First-principles data

Cd2Ni2Pt2TiZr [P-4m2], superlattice with 1/1 periodicity; r2SCAN-L (remark: doubtful: it includes the strain energy of another functional's geometry); E_form -0.43 eV/atom
Rh6IrPt [P4/mmm], 1 + 1 superlattice; HSE06 (remark: doubtful: it includes the strain energy of another functional's geometry); E_form -0.02 eV/atom
ordered Sn0.5Ge0.5O2 [I-4m2]; LDA (remark: doubtful: it includes the strain energy of another functional's geometry); E_form -1.90 eV/atom
Ni4MoV [Pmmn], superlattice with 2/2 periodicity; r2SCAN+rVV10; E_form -0.14 eV/atom
BiYO3 [P-3m1], superlattice with 2/2 periodicity; SevenNet-0 (machine-learned potential); E_form -2.35 eV/atom
La2NiPtCu4 [Pm], 1 + 1 superlattice; OFR2 (remark: doubtful: it includes the strain energy of another functional's geometry); E_form -0.36 eV/atom
SnAg4Sc [F-43m]; PET-OMat-S (machine-learned potential); E_form -0.11 eV/atom
Ru2MoTaSi2 [Pmm2], superlattice with 1/1 periodicity; mBEEF; E_form -0.41 eV/atom
Ga2PSb [C2/m]; PBEsol; E_form -0.04 eV/atom
SnAlTi6 [P-6m2], superlattice with 1/1 periodicity; LDA (remark: doubtful: it includes the strain energy of another functional's geometry); E_form -0.30 eV/atom
rocksalt manganese(II) selenide; RPA@PBEsol (remark: not the ground state; doubtful: it includes the strain energy of another functional's geometry); E_form -0.73 eV/atom; vs expt.: formation enthalpy = -154.9 kJ/mol, or -0.8027 eV/atom
W4Ir2PtAg [Pmm2]; rSCAN (remark: doubtful: it includes the strain energy of another functional's geometry); E_form -0.02 eV/atom
AgAsSe [Pnma]; r²SCAN; E_form -0.09 eV/atom
ordered Ba0.5Ca0.5Ag2 [Pmmm], superlattice with 1/1 periodicity; PBEsol; E_form -0.21 eV/atom
Au5Ti [Cmmm]; PBEsol; E_form -0.18 eV/atom
δ′-niobium mononitride; PET-OMat-S (machine-learned potential); E_form -1.07 eV/atom; vs expt.: NbN (phase not stated): formation enthalpy = -236.4 kJ/mol (298.15 K)
CdAgNaS2 [P3m1]; PET-OMAD-S (machine-learned potential); E_form -0.60 eV/atom
AlHfTi6 [P-6m2], superlattice with 1/1 periodicity; HSE06 (remark: doubtful: it includes the strain energy of another functional's geometry); E_form -0.06 eV/atom
zircon-type hafnium orthosilicate; LDA (remark: doubtful: it includes the strain energy of another functional's geometry); E_form -3.65 eV/atom; vs expt.: formation enthalpy = -3.542 eV/atom (powder, 298 K, drop solution calorimetry)
InCuAu4 [Cmmm]; HSE06; E_form -0.10 eV/atom
MoSi2-type ZnTi2; HSE06 (remark: doubtful: it includes the strain energy of another functional's geometry); E_form -0.16 eV/atom
CdSiP2 [I-42d]; SevenNet-l3i5+D3(BJ) (machine-learned potential); E_form -0.20 eV/atom; vs expt.: formation enthalpy = -0.2819 eV/atom
HfLi2AgAuHg [Pm], 1 + 1 superlattice; rVV10 (remark: doubtful: it includes the strain energy of another functional's geometry); E_form -0.18 eV/atom
NbTaLu2O8 [C2], superlattice with 1/1 periodicity; TPSS (remark: doubtful: it includes the strain energy of another functional's geometry); E_form -3.24 eV/atom